formula, space group, case, theory, remark, result, observed
orthorhombic magnesium silicon nitride, -, -, DFT (PBE), -, lattice constant a 5.309 angstrom; b lattice parameter 6.495 angstrom; unit-cell edge length c 5.027 angstrom; theoretical density 3.081 g/cc; mean NN distance 1.836 angstrom; distance from nitrogen to the closest atom in its first coordination shell 1.745 angstrom, "a = 5.271, b = 6.469, c = 4.984 Å (10 K, time-of-flight neutron powder diffraction, on the paper's own axes), density = 3140 kg/m³ (ceramic, 300 K)"
tungsten diselenide (WSe2), -, isolated sheet, DFT (PBE), -, IP 5.10 eV, -
GeSSe, -, "isolated sheet, in the PtSSe lattice", PBE+rVV10L, -, E_vac − E_CBM 5.91 eV, -
cubic perovskite lead metastannate, Pm-3m, -, HSE06 hybrid DFT, -, theoretical Eg 2.20 eV, "PbSnO3 (Fd-3m): band gap = 2.8 eV (powder, UV-vis diffuse reflectance)"
cadmium magnesium oxide (CdMg3O4), P3m1, -, SevenNet-l3i5 (machine-learned potential), -, V/N 13.4 Å^3/atom, -
TaSTe, R3m, -, r²SCAN+D3(BJ), -, DOS near EF (about ±0.2 eV) 0.921 states/eV per atom; average vF 2.197 10⁵ m/s, -
strontium zirconium nitride (SrZrN2), P4/nmm, pressure: 20 GPa, r2SCAN meta-GGA, doubtful, electron effective mass m* 0.31 m₀, -
sodium ferrite (NaFeO2), R-3m, magnetic moments reversed on every other (11-20) plane, WC, doubtful, DOS near EF (about ±0.4 eV) 0.651 states/eV per atom, -
Hf3ZrN4, Cmmm, +1.5% uniaxial strain along [001], DFT (PBE), -, first-shell Zr bond distance (max.) 2.317 angstrom; average transverse strain -0.419 %, -
HfZr2N3, Cm, "+2.4% uniaxial strain along [001], other dimensions held", r2SCAN meta-GGA, -, theoretical Eg 0.00 eV, -
In5P4As, Cm, -, PET-OMAD-S (machine-learned potential), -, formation enthalpy -0.20 eV atom⁻¹, -
intermetallic IrPt, R-3m, "(10-10) biaxial strain, ε∥ = +3%, ε⊥ = 0", MACE-MPA-0 (machine-learned potential), -, ΔE vs. the undeformed cell 52.78 meV atom⁻¹; direction-averaged in-plane stress σip (positive for tension) 17.14 GPa, -
Mo4Te3S5, Cm, "-1.5% biaxial strain in the (100) plane, other dimensions held", PET-OMat-S+D3(BJ) (machine-learned potential), -, ΔE vs. the undeformed cell 6.369 meV atom⁻¹; direction-averaged in-plane stress σip (positive for tension) -3.547 GPa, -
ThNi2P2, P4/nmm, +2.25% biaxial strain in the (100) plane, DFT-LDA, -, theoretical Eg 0.00 eV, -
SnGeSb4Te8, P2/m, -, DFT-LDA, doubtful: the gap is so narrow that the bands may be crossed or inverted, theoretical Eg 0.12 eV, -
rutile germania, -, Pnnm before geometry optimization, DFT (PBE), -, theoretical density 6.010 g/cc; mean NN distance 1.892 angstrom; lattice constant a 4.470 angstrom; unit-cell edge length c 2.894 angstrom; minimum Ge–neighbor distance d_min 1.892 angstrom, "density = 6.239 g/cm³ (tetragonal, 298 K), a = 4.396 Å (298 K, X-ray powder diffraction)"
CO2, C2/c, -, DFT (PBEsol), -, formation enthalpy -0.89 eV atom⁻¹, -
wurtzite boron nitride, -, biaxially strained by -2.25% in the (0001) plane, r2SCAN meta-GGA, -, theoretical Eg^dir 8.679 eV, "BN (hexagonal layered, P63/mmc): smallest direct gap = 6.36 eV (film, 300 K, photocurrent excitation spectroscopy)"
cubic calcium ruthenium trioxide, -, in the SrRuO3 lattice, PBE+rVV10L, -, DOS near EF (about ±0.2 eV) 0.398 states/eV per atom; spin polarization around the Fermi energy -9.21 %; maximum atom-resolved spin moment 1.386 μ_B, -
intermetallic MnFePtPd9, P3m1, -, PET-OMat-S (machine-learned potential), -, V/N 15.0 Å^3/atom, -
tungsten titanium oxide (WTiO4), Cmmm, uniaxial strain ε = +3% along [001], PET-MAD-S 1.6 (machine-learned potential), -, V/N 10.9 Å^3/atom, -
β-germanium nitride, -, -, DFT (PBE), -, lattice constant a 8.129 angstrom; unit-cell edge length c 3.114 angstrom; theoretical density 5.104 g/cc; mean NN distance 1.854 angstrom, "a = 8.028, c = 3.077 Å (β); Ge3N4 (phase not stated): density = 5.2 g/cm³"
Mn2PCl, P3m1, -, PET-OMat-S (machine-learned potential), not the ground state; doubtful: it relaxed to a cell whose proportions differ from the given one's by over 8%, min. optical phonon freq. at Γ (imag. as negative) 67.64 cm-1, -
Pb2Si3C3Sn2, R3m, -, r2SCAN meta-GGA, -, DOS near EF (about ±0.2 eV) 0.219 states/eV per atom, -
lithium thorium nitride (Li2ThN2), P-3, pressure: 6 GPa, MACE-MPA-0 (machine-learned potential), -, V/N 12.4 Å^3/atom, Li2ThN2 (P-3) at ambient pressure: volume = 13.11 Å³/atom (diffraction)
zirconium disulfide (ZrS2), -, "isolated sheet, in the ZrSe2 lattice", DFT-LDA, -, IP 6.71 eV, -
ZrTi3Te4P2, -, "isolated sheet, +1.5% equibiaxial in-plane strain", DFT (PBE), -, DOS near EF (about ±0.2 eV) 0.402 states/eV per atom, -
Sn3S2Te, I4/mmm, -, r²SCAN+rVV10, -, V/N 26.9 Å^3/atom, -
potassium tantalum niobium oxide (K2TaNbO6), P4/mmm, pressure: 4 GPa, DFT (PBEsol), doubtful, direction-averaged hole mass mh (harmonic mean) 1.433 m₀, -
LiPdIn2, Fm-3m, -, vdW-DF, -, bulk modulus 52 GPa, -
B1 lithium chloride, -, -, DFT (PBE), without LO-TO splitting, highest optical phonon frequency at Γ 168 cm-1, "LiCl (Fm-3m): highest zone-centre phonon = 201 cm⁻¹ (film, far-infrared transmission)"
HfTiNbN3, P3m1, -, DFT (PBE), doubtful: it includes the strain energy of another functional's geometry, formation enthalpy -1.68 eV atom⁻¹, -